DFT results

Within DFT-r2SCAN, a sheet of SnHfO3 [R-3] (2 layers) is found to have a VBM depth below vacuum of 5.27 eV.
A neutral missing sulfur atom (next to 2 Bi and 1 Sb) in a sheet of BiSb$_{3}$S$_{3}$Te$_{3}$ (periodic cell with 20 atoms) was studied in DFT-PBEsol (remark: doubtful), where its VBM depth below vacuum equals 4.87 eV.
Within WC, a (10-10)-oriented surface of B4 magnesium monosulfide (thickness t = 13.9 Å) is found to have an EA of 3.34 eV.
A (010)-oriented surface of orthorhombic CoFe$_{2}$ [Fmmm] (thickness t = 9.9 Å) was studied in DFT-PBEsol (remark: doubtful), where its D(E) averaged from about 0.2 eV below to about 0.2 eV above E$_{F}$ equals 0.864 states/eV per atom.
A neutral missing hafnium atom (site 1 of 2) in trigonal ordered Hf$_{0.75}$Zr$_{0.25}$Se$_{2}$ [P-3m1] (36-atom supercell, elemental reference states) was studied in PBE+D3(BJ), where its formation enthalpy equals 7.25 eV.
Within SCAN, a slab cut parallel to the (110) plane of WGeSi (roughly 9 angstroms thick) is found to have a D(E) averaged from about 0.2 eV below to about 0.2 eV above E$_{F}$ of 0.560 states/eV per atom.
A sheet of As4P3Br3 [Cm] (2 layers) was studied in PBEsol+D3 (remark: doubtful), where its EA equals 4.36 eV.
A sheet of MoReS4 [C2/m] (2 layers) was studied in PBE+D3(BJ), where its D(E) averaged from about 0.2 eV below to about 0.2 eV above E$_{F}$ equals 0.463 states/eV per atom.
Pb substituting for Al (site 1 of 3) in Al3GaO6 [Cm] (1 in 9) was studied in DFT-PBE (remark: doubtful: it includes the strain energy of another functional's geometry), where its substitution energy E$_{sub}$ equals 6.94 eV.
Within DFT-PBEsol, tetragonal ordered Zn$_{0.5}$Cd$_{0.5}$SiBi$_{2}$ [I-4] is found to have a V/N of 31.6 Å^3/atom.
Within DFT-PBEsol, a (001)-oriented surface of orthorhombic Sc$_{2}$InN$_{3}$ [Immm] (thickness t = 9.6 Å) is found to have a surface energy of 2.71 J m⁻².
Neutral antimony on the gallium site (site 4 of 4) in trigonal AlGa$_{4}$InSb$_{6}$ [P3m1] (36-atom supercell, elemental reference states) was studied in DFT-PBE, where its formation enthalpy equals 1.47 eV.
A slab cut parallel to the (100) plane of CoMnF$_{4}$ (~10 Å slab cut parallel to the {110} planes of the tetragonal parent structure) was studied in DFT-PBEsol (remark: not the ground state), where its unit-cell edge length a equals 3.243 Å, its b-axis lattice constant equals 6.739 Å, its mean NN distance equals 2.014 Å and its thickness d from the bottommost to the topmost atom equals 9.120 Å.
Within DFT-PBEsol, a (110) film of InAs (about 11 Å thick, with P for the outermost As) is found to have a calculated E$_{g}$ (direct) of 0.653 eV.
Within DFT-PBEsol, the (110) surface of Pb4SSe3 [P4/mmm] (15.1 Å film) is found to have an EA of 3.84 eV.
Within DFT-HSE06, a neutral C vacancy in a sheet of GeC (32-atom cell) (remark: doubtful) is found to have a calculated largest gap near E$_{F}$ of 1.105 eV.
orthorhombic ordered Zr$_{0.5}$Ti$_{0.5}$Si [Pmc2$_{1}$] was studied in DFT-PBEsol, where its D(E) averaged from about 0.2 eV below to about 0.2 eV above E$_{F}$ equals 0.294 states/eV per atom.
A (10-10)-oriented surface of rhombohedral ordered Mg$_{0.5}$Zn$_{0.5}$O [R-3m] (thickness t = 3.5 Å) was studied in DFT-r2SCAN, where its calculated E$_{g}$ (direct) equals 1.983 eV. Experimentally, Mg0.5Zn0.5O (alloy, P63mc) has a band gap of 4.5 eV (film).
Within DFT (LDA), a neutral S vacancy (site 3 of 3) in TiSn3S7Te [R3m] (24-atom cell, from the pure elements) is found to have a formation enthalpy of 1.59 eV.
Within DFT-PBE, orthorhombic BiAgK$_{2}$ [Cmcm] (remark: doubtful) is found to have an average high-frequency dielectric constant of 8.761 and a directionally averaged long-wavelength refractive index of 2.960.
A (11-20)-oriented surface of rhombohedral ordered In$_{0.5}$Al$_{0.5}$P$_{0.5}$Sb$_{0.5}$ [R3m] (thickness t = 6.5 Å) was studied in SevenNet-l3i5 (machine-learned potential), where its surface energy equals 0.55 J m⁻².
Within DFT-PBEsol, a (100)-oriented surface of monoclinic VFeSi$_{2}$ [P2$_{1}$] (thickness t = 9.1 Å) (remark: doubtful) is found to have a mean NN distance of 2.312 Å, a slab thickness between the outermost nuclei of 7.671 Å and a closest atom–atom distance of 2.200 Å.
Within DFT-PBE, mercury replacing indium (next to 3 Ag, 4 Au and 5 Pd) in orthorhombic In$_{3}$Ag$_{2}$Au$_{3}$Pd$_{4}$ [Imm2] (Hg doping level: 11.1%) is found to have a D(E) averaged from about 0.4 eV below to about 0.4 eV above E$_{F}$ of 0.343 states/eV per atom.
A neutral missing iridium atom in tetragonal PdIrGe [P4/nmm] (periodic cell with 24 atoms) was studied in DFT-PBE (remark: doubtful: the average over energy may be far from the value at the Fermi level itself, and can even change the other way), where its D(E) averaged from about 0.4 eV below to about 0.4 eV above E$_{F}$ equals 0.612 states/eV per atom.
Within DFT-PBEsol, a (001)-oriented surface of cubic HAlO$_{2}$ [Pa-3] (thickness t = 4.8 Å) is found to have a slab thickness between the outermost nuclei of 3.659 Å and a closest atom–atom distance of 1.000 Å.
Within DFT-PBE, orthorhombic NiIrSi$_{2}$ [Pmc2$_{1}$] is found to have a V/N of 13.4 Å^3/atom.
Within PET-OMat-S+D3(BJ) (machine-learned potential), iodine replacing selenium (site 1 of 4) in trigonal ordered W$_{0.5}$Mo$_{0.5}$SSe [P3m1] (1 of 12 replaced) is found to have a substitution energy E$_{sub}$ of 1.07 eV.
Within HSE06@PBE, an atomically thin sheet of trigonal HfO$_{2}$ (hafnium(IV) oxide) [P-3m1] (1L) is found to have an EA of 2.41 eV. Experiment gives HfO2 (phase not stated) an electron affinity of 2.5 eV.
Within DFT-PBEsol, Au substituting for Fe (next to 4 Co, 4 Fe and 4 Ni) in Fe5Co2PtNi2 [P4mm] (10% Au) is found to have a unit-cell edge length a of 2.629 Å, a unit-cell parameter c of 16.96 Å, an average nearest-neighbor distance at the 12-coordinate dopant site of 2.601 Å and a relative change in mean atomic volume of 2.369 %.
Lead replacing scandium in a sheet of GeSc$_{2}$Te$_{4}$ (1 of 8 replaced) was studied in MACE-MPA-0 (machine-learned potential), where its substitution energy E$_{sub}$ equals 2.10 eV.
The (100) surface of InSb [Imm2] (16.8 Å film) was studied in DFT-PBE (remark: doubtful), where its D(E) averaged from about 0.2 eV below to about 0.2 eV above E$_{F}$ equals 0.392 states/eV per atom.
A neutral missing sulfur atom (site 3 of 6) in trigonal TaSnTiS$_{6}$ [P3m1] (periodic cell with 36 atoms) was studied in PBE+D3(BJ), where its average outward movement of the atoms coordinating the defect site equals 0.339 Å and its maximum change in position of a host atom equals 0.367 Å.